As measured, BaCO3 (Pnma) has a volume of 15.19 Å³/atom (diffraction). We ran DFT-r2SCAN on monoclinic BaCO3 (P21/m) and found that its atomic volume is 16 Å³/atom. We ran DFT-r2SCAN on BaSrCu4 (P6/mmm) and found that its atomic volume is 23 Å³/atom. We ran DFT-r2SCAN on RaAcTl2 (No. 225) and found that its atomic volume is 38 Å³/atom. When La2ThBe3Si3 (No. 109) is calculated with r2SCAN+rVV10, the atomic volume is 20 Å³/atom. We ran r2SCAN+rVV10 on NaCuSb2S4 (No. 31) and found that its atomic volume is 23 Å³/atom. When Ti2TaH2 (No. 139) is calculated with DFT-r2SCAN, the atomic volume is 12 Å³/atom. We ran DFT-r2SCAN on ThC4 (C2/m) and found that its atomic volume is 12 Å³/atom. When TiRh9 (No. 83) is calculated with DFT-r2SCAN, the atomic volume is 14 Å³/atom. When OsAlB (No. 63) is calculated with DFT-r2SCAN, the atomic volume is 11 Å³/atom. When ordered PdIn0.5Al0.5 (No. 225) is calculated with DFT-r2SCAN, the atomic volume is 16 Å³/atom. Experimentally, BaSbO2Cl (Cmcm) has a volume of 20.63 Å³/atom (diffraction). When BaSbO2Cl (No. 63) is calculated with DFT-r2SCAN, the atomic volume is 21 Å³/atom. We ran r2SCAN+rVV10 on ordered CsI1.5Br0.5 (No. 12) and found that its atomic volume is 44 Å³/atom. When V2Pd (No. 69) is calculated with DFT-PBEsol, the atomic volume is 13 Å³/atom. We ran r2SCAN+D4 on xenotime-type ScAsO4 and found that its atomic volume is 11 Å³/atom. We ran DFT-r2SCAN on ordered RuIn0.5Ga1.5 (No. 5) and found that its atomic volume is 15 Å³/atom. When LiThH4 (P4/mmm) is calculated with DFT-r2SCAN, the atomic volume is 12 Å³/atom. We ran DFT-r2SCAN on Tc2Rh (No. 63) and found that its atomic volume is 14 Å³/atom. When RaSnS2 (No. 2) is calculated with r2SCAN+rVV10, the atomic volume is 30 Å³/atom. When K2CrAs (Cmcm) is calculated with r2SCAN+rVV10, the atomic volume is 30 Å³/atom. We ran DFT-r2SCAN on Mg2Ga2O5 (P21) and found that its atomic volume is 13 Å³/atom. When half-Heusler LiMgP is calculated with DFT-r2SCAN, the atomic volume is 18 Å³/atom. Experimentally, Ag2HgI4 (I-4) has a volume of 36.01 Å³/atom (diffraction). When Ag2HgI4 (No. 4) is calculated with DFT-r2SCAN, the atomic volume is 39 Å³/atom. We ran r2SCAN+rVV10 on Zn2InAsSe2 (No. 156) and found that its atomic volume is 24 Å³/atom. When α-Y2TiO5 is calculated with DFT-HSE06, the atomic volume is 13 Å³/atom. We ran r2SCAN+rVV10 on ordered Na0.5Li0.5Te (No. 51) and found that its atomic volume is 29 Å³/atom. When Li4Sr3Ge2As2 (Immm) is calculated with r2SCAN+rVV10, the atomic volume is 22 Å³/atom. When CsGeF3 (No. 160) is calculated with r2SCAN+rVV10, the atomic volume is 20 Å³/atom. In experiments on Rb2MoO4 (C2/m), the volume is 20.24 Å³/atom (diffraction). We ran DFT-r2SCAN on Rb2MoO4 (No. 12) and found that its atomic volume is 20 Å³/atom. When PaZr (Pnma) is calculated with DFT-r2SCAN, the atomic volume is 24 Å³/atom. We ran DFT-r2SCAN on Cu3Si5P8 (No. 5) and found that its atomic volume is 18 Å³/atom. We ran DFT-HSE06 on Na2Zn2AsP (P-6m2) and found that its atomic volume is 21 Å³/atom. We ran r2SCAN+rVV10 on AlSiS3 (No. 12) and found that its atomic volume is 19 Å³/atom.